r2SCAN gives Heusler CuAuZn2 (Fm-3m) (remark: the lattice has imaginary phonons at 295 K in one or more functionals) a unit cell dimension a of 6.093 Å. In experiments on it, a = 6.127 Å (diffraction).

rev-vdW-DF2 gives AlCl3 adsorbed on TiN(111), with a full layer of O in the places of the next N (coverage 1.08 per nm², intact) (remark: not checked against measurements; an idealized termination; a bond of the surface opens) an adsorption energy E$_{ads}$, with ½ E(Al$_2$Cl$_6$) as the adsorbate reference of -0.69 eV.

r2SCAN predicts that an In atom (neighbours O at 2.03, 2.10, 2.13, 2.23 and 2.31 Å; nearest metal Ga at 2.86 Å; 4.9 Å from the defect) at an O vacancy holding one H (charge 0; as H on metal; the missing O was bonded to 1 In and 2 Ga; nearest metals Ga at 1.9 Å, In at 2.1 Å, Ga at 2.6 Å, Zn at 2.7 Å and In at 3.3 Å) in amorphous In-Ga-Zn oxide (In:Ga:Zn = 1:2:1) (remark: a learned potential made the glass; this form is never the stable one in HSE06) has an atomic s spin population ρ$_s$ in the PAW sphere of 0.003 electrons, a spin-up minus spin-down p occupancy of the atom's PAW sphere of 0.003 electrons and a d-orbital spin population in the atom's PAW sphere of 0.001 electrons.

r2SCAN ΔSCF on r2SCAN+rVV10 geometries gives a C atom (bonded to 3 H and N; one of 4 alike) of intact adsorbed SiMe2(NMe2)2 on uncovered (111) face of copper (areal coverage of 1.14 per square nanometer) (remark: its lab check passed, but had no case like this; the hole is probably overscreened in this small cell) a binding energy of the C 1s photoemission line (zero at the Fermi level, calibrated using one measured line) of 285.91 eV.

harmonic transition-state theory on r2SCAN+rVV10//rev-vdW-DF2 gives the reaction MoO(PhEt)* → MoO* + PhEt* on Mo(111) (PhEt: ethylbenzene) (remark: the same calculation in rev-vdW-DF2 missed its lab check on barriers) a lg(k$_{fwd}$/s⁻¹) at 200 °C of 5.2, a lg(k$_{fwd}$/s⁻¹) at 300 °C of 6.6, a lg(k$_{fwd}$/s⁻¹) at 400 °C of 7.6 and a log10 of the reverse rate constant in s⁻¹ at 300 °C, per site at unit coverages of 8.3.

PBE0-D3(BJ) gives gaseous Ni(thd)2 (thd: 2,2,6,6-tetramethyl-3,5-heptanedionato) (remark: a ground state's spin is unsure) a Ni-O bond length (central atom to ligand) of 1.852 Å, a q$_{IAO}$ of the central Ni of 1.09 e and an atoms-in-molecules (AIM) charge of the central Ni atom of 1.18 e.

LAK ΔSCF on r2SCAN geometries predicts that an O atom (neighbours In at 2.10 Å (which has 5 O), In at 2.11 Å (5 O), In at 2.14 Å (4 O); 2.19 Å from the defect) at an O vacancy holding one H (charge -1; as H on metal; the missing O was bonded to 3 In; nearest metals In at 2.0 Å, In at 2.2 Å, In at 2.3 Å, Ga at 3.2 Å and Zn at 3.6 Å) in InGaZnO$_4$ in a low-density amorphous state at 4.75 g/cm³ (remark: not checked against measurements; a learned potential made the glass; it may ionize in a larger cell; metals trap two of the electrons, and in HSE06 such forms are almost never as stable as charge +1; without the cell's charged background, about 0.2 eV higher per unit of positive charge) has a XPS chemical shift ΔE$_b$ of the O 1s level relative to its mean in the defect-free film of -1.28 eV.

PBE0-D3(BJ)/SMD//B3LYP-D4 gives the aqueous cleavage of the Si-O bond of Si(CH3)3-OSi(OH)3 (a cluster model of a silylated oxide or low-k film) by two HF (direct reaction with 1 M pre-associated etchant without forming an adduct, 3 extra explicit solvent waters) (remark: this method missed its lab check) a Gibbs free energy of the reactant complex relative to the separated reactants at 25 °C of 25.1 kJ/mol, a ΔG‡ relative to separated reactants (Si–F forming, Si–O breaking, 5 H transfers, 25 °C) of 96.7 kJ/mol and a ΔG of the product complex vs. separated reactants (25 °C) of 13.4 kJ/mol.

LAK on r2SCAN geometries predicts that an In atom (bonded to 5 O at 2.03 to 2.31 Å) in amorphous In-Ga-O with In:Ga = 1:1 (quenched sample no. 4, free of defects) (remark: such values missed their lab check, which had only other elements; a learned potential made the glass) has an indium-115 quadrupolar coupling C_Q of -363 MHz.

PBE0-D3(BJ)//ωB97X-D3(BJ) gives the gas-phase dissociative electron attachment e⁻ + AlMe3(thf) → AlMe2(thf)⁻ (as loosely held pieces) + CH3 (thf: tetrahydrofuran) (remark: not checked against measurements) a thermochemical threshold at 0 K of 3.26 eV.

ωB97X-D3(BJ) predicts that gaseous Al(CH3CH(CH3)O)(N(SiH3)2)(CH3) has a magnitude of the dipole moment of 2.35 D.

LAK on r2SCAN geometries predicts that an O atom (bonded to 4 In; 2.75 Å from the defect) at an O vacancy holding one H (charge -1; as H on metal; the missing O was bonded to 2 In and 2 Zn; nearest metals Zn at 1.5 Å, In at 2.1 Å, In at 2.2 Å, Zn at 2.4 Å and In at 3.4 Å) in amorphous In-Ga-Zn oxide (In:Ga:Zn = 2:1:1) (remark: such values missed their lab check; a learned potential made the glass; it may ionize in a larger cell; metals trap two of the electrons, and in HSE06 such forms are almost never as stable as charge +1) has a ¹⁷O quadrupolar coupling constant C_Q of 1.88 MHz.

LDA gives wurtzite-type AlN with indium substituted on 12.5% and gadolinium on 12.5% of the cation sites (zero external stress, random alloy modelled by one Al$_{36}$In$_6$Gd$_6$N$_{48}$ SQS, no domain walls) (remark: not checked against measurements) an elastic modulus C11 of 303 GPa, an elastic modulus C12 of 134 GPa, an elastic modulus C13 of 118 GPa, an elastic modulus C33 of 290 GPa and an elastic modulus C44 of 84 GPa.

HSE06 gives hcp Ca (No. 194) (r2SCAN-relaxed structure) a ⟨v$_F$⟩ of 6.47 ×10⁵ m/s.

ωB97M-V/SMD//B3LYP-D4 predicts that the aqueous cleavage of the Zr-O bond of Zr(OH)2F-OZr(OH)3 (a cluster model of ZrO2) by HF2⁻ (3 further explicit waters, etchant at 1 mol/L, a path on which the metal first binds the new group) (remark: this method missed its lab check; includes the metal's uptake of water; the metal may hold too few waters; forms with a further bridge, which can be much lower, were left out) has a Gibbs free energy of the reactant complex relative to the separated reactants at 25 °C of -63.8 kJ/mol, a Gibbs free energy of the first transition state (Zr-F bond formation) relative to the separated reactants at 25 °C of -51.4 kJ/mol, a Gibbs energy change at 25 °C from the separated reactants to the first intermediate (bond uncleaved, metal bearing a new group other than water) of -128.4 kJ/mol, a free energy of the second transition state (formation of the Zr–F bond) relative to the isolated reactants at 25 °C of -89.6 kJ/mol, a ΔG(IM2) relative to isolated reactants (bond unbroken, new metal-bound group other than H₂O, T = 25 °C) of -163.8 kJ/mol and a Gibbs free energy change from the isolated reactants to transition state 3 (zirconium–oxygen bond scission) at 25 °C of -106.5 kJ/mol.

HSE06-D3(BJ)//r2SCAN+rVV10 predicts that the reaction O-H* + Hf(OiPr)4 → O-Hf(OiPr)3* + iPrOH (Hf(OiPr)4 = tetraisopropoxohafnium) at a full inhibitor layer of bis(dimethylamino)dimethylsilane (bound by SiMe2(NMe2)2 + H* → SiC4H12N* + C2H7N; 2.1 per nm²) on amorphous SiO$_2$ surface with an OH density of 4.1 nm⁻² (lateral cell area: 1.45 nm²) (remark: not checked against measurements; one patch of a glass that a learned potential made; the separated products may be too high; the slab has a lower form) has an overall reaction energy, separated reactants to separated products of -0.26 eV.

a collision-limit estimate on PBE0-D3(BJ) with Lindemann falloff gives the gas-phase reaction Al(dmap)(CH3)2 → Al(CH3)2 + dmap (dmap: 1-dimethylamino-2-propoxide) (remark: not checked against measurements) a log10 of the upper-bound rate coefficient in s⁻¹ (300 °C, 100 Pa N$_2$ buffer gas) of -28.4.

r2SCAN predicts that wurtzite-type AlN with magnesium substituted on 4.17% and germanium on 4.17% of the cation sites (zero external stress, random alloy modelled by one Al$_{44}$Mg$_2$Ge$_2$N$_{48}$ SQS, no domain walls) (remark: not checked against measurements) has an elastic modulus C11 of 395 GPa, an elastic modulus C12 of 135 GPa, an elastic modulus C13 of 103 GPa, an elastic modulus C33 of 375 GPa and an elastic modulus C44 of 119 GPa.

rev-vdW-DF2//r2SCAN+rVV10 gives the etch reaction YF3(s) + 2 HNMe2(g) → YF(NMe2)2(g) + 2 HF(g) of bulk YF3 (Pnma) (remark: only r2SCAN+rVV10 has a lab check's verdict) an overall reaction energy per atom removed of 6.87 eV.

RPBE + transition-state theory with r2SCAN vibrations gives the Ir(311) surface vacancy (fcc) (bulk-truncated surface) (remark: the same calculation in r2SCAN missed its lab check on pure metals' adatoms) a log10[D$_d$ (cm²/s)] across [0$\bar{1}$1] at T = 300 °C of -16.9, a log10 of the surface diffusivity δD_s perpendicular to [0$\bar{1}$1] in cm³/s at 100 °C of -40.7, a log10 of the surface diffusivity δD_s perpendicular to [0$\bar{1}$1] in cm³/s at 300 °C of -29.4 and a log10 of the surface diffusivity δD_s perpendicular to [0$\bar{1}$1] in cm³/s at 400 °C of -26.3.

r2SCAN + Boltzmann transport with a constant mean free path gives cubic Cd3 Y1 (No. 225) (r2SCAN-relaxed structure) (remark: not checked against measurements) a transverse orbital magnetoresistance Δρ/ρ at Bλ = 100 T nm (averaged over three axes) of 0.33 %, a transverse orbital magnetoresistance Δρ/ρ at Bλ = 1000 T nm (averaged over three axes) of 12 %, a longitudinal orbital magnetoresistance Δρ/ρ at Bℓ = 100 T nm, averaged over three axes of 0.37 % and a longitudinal orbital magnetoresistance Δρ/ρ at Bℓ = 1000 T nm, averaged over three axes of 12 %.

r2SCAN predicts that tantalum diffusion via vacancies in tetragonal Al2 Cu1 (No. 140) (occupying the Al lattice site, associated with a missing Al atom) (remark: this method missed its lab check) has a diffusion activation energy at constant vacancy concentration of 0.90 eV.

HSE06 ΔSCF predicts that an In atom (bonded to 5 O at 2.04 to 2.27 Å; 2.3 Å from the defect's centre; 3.4 Å into the amorphous InGa3Zn2O8 from the interface) at an O vacancy (charge +2; 4.1 Å into the amorphous InGa3Zn2O8 from the interface) in a stack of HfO$_2$ on InGa$_3$Zn$_2$O$_8$ (both amorphous) (remark: atoms' shifts narrowly missed their lab check; one small model of the interface; includes a wider rearrangement of the stack; atoms move off their sites) has an In 3d core-electron binding energy shift (ΔCEBE), zeroed at the interior average of the amorphous InGa$_3$Zn$_2$O$_8$ film without the defect of 0.97 eV.

r2SCAN with semicore states predicts that an In atom (bonded to 6 O at 2.08 to 2.25 Å) in amorphous multicomponent oxide with In, Ga and Zn cations in a mole ratio of 2:1:2 (quenched sample no. 2, free of defects) (remark: such values missed their lab check, which had only other elements; a learned potential made the glass; the sign means little, as η is near 1) has an indium-115 quadrupolar coupling C_Q of 196 MHz.